Calculated properties

Co3PtMn4 [Im-3m]
functional: HSE06
remark: doubtful
cell volume per atom: 14.4 Å^3/atom

Cs2KCuF6 [Fm-3m], -0.8% biaxial strain in the (111) plane
functional: HSE12
cell volume per atom: 18.0 Å^3/atom

orthorhombic Mg₇HgO₈ [Pmmm, no. 47]
functional: PBEsol
cell volume per atom: 10.1 Å^3/atom

delafossite YCuO₂ [R3̄m, no. 166], -2% biaxial strain in the (11-20) plane
functional: PBEsol
cell volume per atom: 14.7 Å^3/atom

NaCdIrH6 [F-43m]
functional: r2SCAN+SOC
cell volume per atom: 9.3 Å^3/atom

rhombohedral Bi₂SSe₂ [R3̄m, no. 166]
functional: LDA
cell volume per atom: 26.3 Å^3/atom

monoclinic In₄Se₅S [Cm, no. 8], +1.2% uniaxial strain along [010]
functional: r2SCAN+D3(BJ)
cell volume per atom: 25.6 Å^3/atom

tetragonal Mg₃Zn₂Te₅ [I4̄m2, no. 119]
functional: HSE06
cell volume per atom: 31.8 Å^3/atom

trigonal SnTaGe₂ [P3m1, no. 156]
functional: HSE06
cell volume per atom: 23.5 Å^3/atom

Cs2ZrF6 [P-3m1]
functional: r2SCAN
cell volume per atom: 19.6 Å^3/atom
measured: volume 19.81 Å³/atom (diffraction)

tetragonal V₂Al₃ [P4/m, no. 83]
functional: MS-B86bl
cell volume per atom: 14.5 Å^3/atom

InGa2AlN2P2 [Pm]
functional: PET-OMAD-S (machine-learned potential)
cell volume per atom: 16.3 Å^3/atom

monoclinic Pd₅IrAg₂ [P2/m, no. 10]
functional: PBEsol
cell volume per atom: 14.9 Å^3/atom

tetragonal Ti₂WNbRu₄ [P4/mmm, no. 123]
functional: rev-vdW-DF2
cell volume per atom: 14.9 Å^3/atom

tetragonal WMoPt₄ [P4/mmm, no. 123]
functional: r2SCAN-L
cell volume per atom: 15.6 Å^3/atom

rhombohedral CaPdH₆ [R3̄m, no. 166]
functional: r2SCAN
cell volume per atom: 9.2 Å^3/atom